monoclinic Zr6AlGa2N3 [C2/m, monoclinic] | HISS+SOC | density of states within about 0.4 eV of the Fermi level 0.301 states/eV per atom
trigonal Ga2Al2PAs3 [P3m1, trigonal] | DFT-PBEsol (remark: doubtful) | mean electron effective mass 0.12 electron masses
monoclinic Re2GaC [C2/m, monoclinic] | RPA@r²SCAN | formation energy 0.29 eV per atom
tetragonal W2FePt9 [P4/mmm, tetragonal] | DFT-PBEsol | calculated band gap 0.00 eV
Hf2Cu2GeSiAs2 [P-4m2] | DFT-r2SCAN | density of states within about 0.2 eV of the Fermi level 0.153 states/eV per atom | shear modulus (Hill average) 77.57 GPa | Young's modulus (Hill average) 194.7 GPa | elastic constant C11 253.9 GPa | elastic constant C12 81.92 GPa | elastic constant C13 86.51 GPa
tetragonal RbKSc2Sb2O [I4mm, tetragonal] | DFT-HSE06 | calculated band gap 0.53 eV
trigonal Be3Hg3SeTe5 [P3m1, trigonal] | DFT-HSE06 | mean electron effective mass 0.10 electron masses
PtCu3 [Pm-3m], -1% biaxial strain in the (110) plane | DFT-r2SCAN | density of states within about 0.2 eV of the Fermi level 0.422 states/eV per atom | energy relative to the unstrained cell 2.174 meV/atom | mean in-plane stress, positive in tension -2.893 GPa
Ba3Mo2O9 [R-3m] | evGW@r²SCAN | calculated band gap 4.20 eV
Nb5Pb [Cmmm] | HSEsol | density of states within about 0.2 eV of the Fermi level 0.632 states/eV per atom
TaNi [Pnma] | DFT-HSE06 | calculated band gap 0.00 eV
hexagonal ScFe5 [P6/mmm, hexagonal], shear strain of +3% between the [1-100] and [11-20] directions | PBEsol+DMFT | largest lasting moment of a d shell in the paramagnet 1.584 μB | largest instantaneous moment of a d shell 2.260 μB | mass enhancement of the quasiparticles 3.612
tetragonal AgZnTaO4 [I-4, tetragonal] | LAK | calculated smallest direct gap 2.906 eV
tetragonal Cr5Re2 [I4/mmm, tetragonal] | vdW-DF2 | volume 13.2 Å³ per atom
tetragonal CuZrF6 [I4/m, tetragonal] | r²SCAN+D3(BJ) | net magnetic moment 0.12 μB per atom
rutile NbO2 | mBEEF | volume 11.7 Å³ per atom [experiment: NbO2 (I41/a): volume 11.72 Å³/atom (diffraction)]